{"formula": "BaPb3S4", "sg": "Cmmm", "case": "+1.6% uniaxial strain along [010]", "xc": "PBEsol", "energy relative to the unstrained structure [meV atom⁻¹]": 2.681, "uniaxial tensile stress (negative in compression) [GPa]": 1.912}
{"formula": "SrRuTeO6", "sg": "P312", "case": "uniaxially strained by -2.4% along [0001], zero transverse strain", "xc": "BEEF-vdW", "total magnetic moment per atom [Bohr magnetons per atom]": 0.22}
{"formula": "TiNb2C2 (titanium niobium carbide)", "sg": "R-3m", "xc": "MACE-MPA-0 (machine-learned potential)", "E_form [eV atom⁻¹]": -0.69}
{"formula": "Cs2Cd2SSe2", "sg": "C2/m", "xc": "PBEsol", "cell volume per atom [Å³ per atom]": 32.5}
{"formula": "Rh4NiPtAl6 intermetallic", "sg": "I4/mmm", "xc": "HSE06", "cell volume per atom [Å³ per atom]": 13.1}
{"formula": "Sc2AlP (scandium aluminum phosphide)", "sg": "Cmcm", "xc": "PET-OMat-S (machine-learned potential)", "lowest Γ-point phonon frequency excluding acoustic modes (imaginary reported as negative) [cm⁻¹]": 82.22}
{"formula": "Cd5S3Te2", "sg": "Imm2", "xc": "Stillinger-Weber (force field)", "polycrystalline shear modulus in the Voigt-Reuss-Hill approximation [GPa]": 29.24, "Hill Young's modulus EH [GPa]": 73.82, "ν (Hill average)": 0.262, "longitudinal sound speed in the polycrystalline material [km/s]": 4.107, "vt (polycrystal) [km/s]": 2.331, "Debye temperature from elastic constants [K]": 253.5}
{"formula": "Ir3Zn", "sg": "Pmmm", "xc": "PBEsol", "density of states N(E) averaged over approximately EF ± 0.2 eV [states/eV per atom]": 0.837, "mean magnitude of the group velocity on the Fermi surface [10⁵ m/s]": 3.778, "polycrystalline shear modulus in the Voigt-Reuss-Hill approximation [GPa]": 129.4, "Hill Young's modulus EH [GPa]": 339.6, "orientationally averaged unscreened plasma frequency [eV]": 5.681, "direction-averaged ρλ [10⁻¹⁶ Ω m²]": 7.640}
{"formula": "YSi2TaO8", "sg": "I-4m2", "xc": "r²SCAN", "remark": "without LO-TO splitting", "highest Γ-point phonon frequency [cm⁻¹]": 1070}
{"formula": "BeHg2Te3 (beryllium mercury telluride)", "sg": "Cmc2_1", "xc": "HISS", "hole effective mass (harmonic mean over directions) [m₀]": 0.221}
{"formula": "Ti3TaZn2", "sg": "P-3m1", "xc": "PET-MAD-S 1.6 (machine-learned potential)", "C44 [GPa]": 43.27, "ν (Hill average)": 0.328, "longitudinal sound speed in the polycrystalline material [km/s]": 4.767, "vt (polycrystal) [km/s]": 2.412, "Debye temperature from elastic constants [K]": 319.9}
{"formula": "K2PbSe2", "sg": "P-3m1", "xc": "PBEsol", "C33 [GPa]": 24.46, "C44 [GPa]": 13.68, "ν (Hill average)": 0.343, "longitudinal sound speed in the polycrystalline material [km/s]": 2.869, "vt (polycrystal) [km/s]": 1.404, "Debye temperature from elastic constants [K]": 147.7}
{"formula": "Al2Ga2NAs3", "sg": "Pmm2", "xc": "HSE06", "E_form [eV atom⁻¹]": -0.42}
{"formula": "GaNbO4", "sg": "I-4", "xc": "PET-MAD-S 1.6 (machine-learned potential)", "Debye temperature from elastic constants [K]": 228.2}
{"formula": "Zn2SnGePAs3", "sg": "P1", "xc": "MS1", "remark": "doubtful: the cell isn't fully relaxed", "cell volume per atom [Å³ per atom]": 23.4}
{"formula": "Cu4Zr2Se3S3", "sg": "Cm", "case": "ε_biax = -4.5% in the (001) plane", "xc": "r²SCAN", "remark": "without LO-TO splitting", "highest Γ-point phonon frequency [cm⁻¹]": 360}
{"formula": "Ge11C", "sg": "P3m1", "xc": "r²SCAN", "E_form [eV atom⁻¹]": 0.25}
{"formula": "Sc2AsSe", "sg": "C2/m", "xc": "LDA", "density of states N(E) averaged over approximately EF ± 0.4 eV [states/eV per atom]": 0.394}
{"formula": "Ti2Cu3Ag", "sg": "P-6m2", "xc": "PET-OMAD-S (machine-learned potential)", "cell volume per atom [Å³ per atom]": 13.7}
{"formula": "NaAlSe2", "sg": "R-3m", "xc": "r²SCAN", "calculated band-gap energy [eV]": 2.15}
{"formula": "CTiV", "sg": "P-3m1", "case": "2 + 2 superlattice", "xc": "LDA", "remark": "doubtful: it includes the strain energy of another functional's geometry", "E_form [eV atom⁻¹]": -0.57}
{"formula": "K2CaTiS4", "sg": "P2/m", "xc": "PBEsol", "B0 [GPa]": 47}
{"formula": "K2PbSnSb2 (potassium lead tin antimonide)", "sg": "P3m1", "xc": "LAK", "calculated minimum direct energy gap [eV]": 0.597}
{"formula": "Hf2Ga intermetallic", "sg": "I4/mcm", "xc": "HSE06", "remark": "doubtful: it includes the strain energy of another functional's geometry", "E_form [eV atom⁻¹]": -0.45}
{"formula": "CdHgZn2Se4 (cadmium mercury zinc selenide)", "sg": "P-42m", "case": "strained +1.5% in shear between [110] and [001]", "xc": "PBEsol", "energy relative to the unstrained structure [meV atom⁻¹]": 0.510, "tangential stress [GPa]": 0.431}
{"formula": "CdHg2SeTe2", "sg": "I-4m2", "xc": "PET-OMAD-S (machine-learned potential)", "lowest Γ-point phonon frequency excluding acoustic modes (imaginary reported as negative) [cm⁻¹]": 23.53}
{"formula": "NiAs-type IrSn", "sg": "P63/mmc", "measured": "volume 19.05 Å³/atom (diffraction)", "xc": "HSE06", "cell volume per atom [Å³ per atom]": 19.2}
{"formula": "HfCo2Cu", "sg": "P4/mmm", "case": "on the lattice of HfRh2Cu", "xc": "r²SCAN", "remark": "doubtful", "spin polarization near the Fermi level [%]": -41.22}
{"formula": "HfRhPtZn", "sg": "I-4m2", "xc": "r2SCAN+SOC", "density of states N(E) averaged over approximately EF ± 0.2 eV [states/eV per atom]": 0.273, "mean magnitude of the group velocity on the Fermi surface [10⁵ m/s]": 7.546}
{"formula": "BaIrBr6", "sg": "R-3m", "xc": "HSE06", "E_form [eV atom⁻¹]": -1.07}
{"formula": "ZnAl2SnAs4 (zinc aluminum tin arsenide)", "sg": "I-42m", "xc": "TASK", "calculated minimum direct energy gap [eV]": 1.828}
{"formula": "Mg2CdZnSe3S", "sg": "Cm", "xc": "r2SCAN+D3(BJ)", "E_form [eV atom⁻¹]": -1.16}